At the DFT (PBEsol) level, LaYTa₂O₈ (I-4) shows a CBM effective mass of 2.50 mₑ.
According to PET-OMat-S (machine-learned potential), Rh₂NiCuAl₄ (Amm2) has an average volume per atom of 13.1 Å³/atom.
At the PET-OMat-S (machine-learned potential) level, In₂BiTe (P4/mmm) shows an elastic stiffness coefficient c44 of 6.93 GPa and a VRH Poisson's ratio of 0.329.
According to DFT-LDA, InSnGaF₆ (P3) has a ΔH_f of -2.53 eV/atom.
According to DFT (r2SCAN), W₂Ru₂Cu₃Ni (Cm) has a density of states within about 0.4 eV of the Fermi energy of 0.703 states/eV per atom and an energy relative to the Fmmm ordering of -2.648 meV/atom.
At the DFT (r2SCAN) level, hexagonal WC (P-6m2) (+0.75% biaxial strain in the (11-20) plane) shows an a-axis lattice constant of 2.925 Å, a c lattice constant of 2.858 Å, a density ρ of 15.44 g/cc, a mean nearest-neighbour (NN) spacing of 2.206 Å, a distance from tungsten to the closest atom in its first coordination shell of 2.206 Å and a first-shell W bond distance (max.) of 2.214 Å. Experimentally, unstrained WC (hexagonal, P-6m2) has a = 2.9, c = 2.83 Å and a density of 15.72 g/cm³.
At the DFT (PBEsol) level, SrAuS₂ (R-3m) (remark: without LO-TO splitting) shows a highest-frequency Γ mode without LO–TO splitting of 389 cm-1.
According to LDA (VWN), Zr4P (Pm-3m) has a density of states within about 0.2 eV of the Fermi energy of 1.149 states/eV per atom.
According to DFT (PBEsol), CoPtAl₂ (P2₁) has a distance from cobalt to the closest atom in its first coordination shell of 2.409 Å and a first-shell Co bond distance (max.) of 2.922 Å.
According to hybrid DFT (HSE06), Pb₂Hg₂S₃Te (R3m) has an average volume per atom of 32.6 Å³/atom.
At the PET-OMat-S (machine-learned potential) level, BaZnGa₂Ge (F222) (F222 ordering) shows a ΔH_f of -0.37 eV/atom.
At the MS0 level, Co₅Ga₃ (Cmmm) shows a magnetic moment per atom of 0.78 μ_B/atom.
At the PET-MAD-S 1.6+D3(BJ) (machine-learned potential) level, C₅FeO₅ (C2/c) (at 1 GPa) shows an average volume per atom of 13.9 Å³/atom. As measured, C5FeO5 (C2/c) at ambient pressure has a volume of 16.01 Å³/atom (diffraction).
At the vdW-DF-cx level, Mg₂Cd₃ZnO₆ (P2/m) (uniaxial strain ε = -1.5% along [010]) shows a computed energy gap of 0.27 eV.
According to DFT (PBEsol), CaRuFeP₂ (I-4m2) has a bulk modulus of 119 GPa.
According to hybrid DFT (HSE06), scheelite-type calcium molybdate (+0.8% biaxial strain parallel to (100)) has a CBM effective mass of 2.31 mₑ.